Calculated properties

Al₂GaN₃ (No. 129)
functional: DFT (PBEsol)
calculated largest Eg near the Fermi energy: 2.315 eV
calculated E_LUMO − E_HOMO: 2.315 eV
experiment: Al2GaN3 (alloy, P63mc): band gap = 4.87 eV (film, optical transmittance and reflectance)

GeOSr₃ (No. 62), substitutional Se impurity at the Ge site, 1 of 8 replaced
functional: hybrid DFT (HSE06)
remark: doubtful: the moment doesn't fit the electron count, so bands are partly filled on this k-mesh
calculated largest Eg near the Fermi energy: 0.336 eV
calculated E_LUMO − E_HOMO: 0.000 eV
net spin magnetic moment per cell: 1.25 Bohr magnetons
maximum atom-resolved spin moment: 0.047 Bohr magnetons

Cd8Se5Te3 (Pm)
functional: hybrid DFT (HSE06)
calculated largest Eg near the Fermi energy: 1.151 eV
calculated E_LUMO − E_HOMO: 1.151 eV

hexagonal GaO₃Y (No. 185)
functional: PBE0
calculated largest Eg near the Fermi energy: 5.482 eV
calculated E_LUMO − E_HOMO: 5.482 eV

wolframite-type GaO₄Ta, substitutional Ir impurity at the Ta site, 1 of 4 replaced
functional: hybrid DFT (HSE06)
calculated largest Eg near the Fermi energy: 1.803 eV
calculated E_LUMO − E_HOMO: 1.286 eV
net spin magnetic moment per cell: 2 Bohr magnetons
maximum atom-resolved spin moment: 0.996 Bohr magnetons
experiment: undoped GaO4Ta (P2/c): band gap = 4.61 eV (powder, diffuse reflectance)

chalcopyrite CuInS₂ (No. 122), substitutional Ta impurity at the In site, 1 of 8 replaced
functional: hybrid DFT (HSE06)
calculated largest Eg near the Fermi energy: 0.719 eV
calculated E_LUMO − E_HOMO: 0.152 eV
net spin magnetic moment per cell: 1.998 Bohr magnetons
maximum atom-resolved spin moment: 1.227 Bohr magnetons
experiment: undoped CuInS2 (chalcopyrite, I-42d): band gap = 1.55 eV (single crystal, 4.2 K, photoluminescence)

Cl₂FFeK (No. 123), substitutional S impurity at the F site, 1 of 6 replaced
functional: r2SCAN+rVV10
calculated largest Eg near the Fermi energy: 1.121 eV
calculated E_LUMO − E_HOMO: 0.000 eV

LaO₆PtSb (No. 149), neutral Sb self-interstitial, supercell size: 54 atoms
functional: PBE0
remark: doubtful
calculated largest Eg near the Fermi energy: 2.071 eV

Ag₃AsS₄ (No. 31), substitutional Zn impurity at the As site, 1 of 4 replaced
functional: hybrid DFT (HSE06)
calculated largest Eg near the Fermi energy: 1.126 eV
calculated E_LUMO − E_HOMO: 0.000 eV

fergusonite LuO₄Ta (No. 15), substitutional H impurity at the O site (3-fold site), 12.5% H substitution
functional: HSEsol
calculated largest Eg near the Fermi energy: 3.547 eV
calculated E_LUMO − E_HOMO: 1.641 eV
net spin magnetic moment per cell: 1 Bohr magnetons
maximum atom-resolved spin moment: 0.647 Bohr magnetons

F₆In₂Zr (No. 164)
functional: hybrid DFT (HSE06)
calculated largest Eg near the Fermi energy: 3.856 eV
calculated E_LUMO − E_HOMO: 3.856 eV

alpha-V2O5 (Pmmn), Te substituting for V, 1 in 8
functional: hybrid DFT (HSE06)
remark: doubtful: it relaxed to a cell whose proportions differ from the given one's by over 8%
calculated largest Eg near the Fermi energy: 1.657 eV
calculated E_LUMO − E_HOMO: 1.600 eV
net spin magnetic moment per cell: 1 Bohr magnetons
maximum atom-resolved spin moment: 0.715 Bohr magnetons
experiment: undoped V2O5 (Pmmn): band gap = 2.23 eV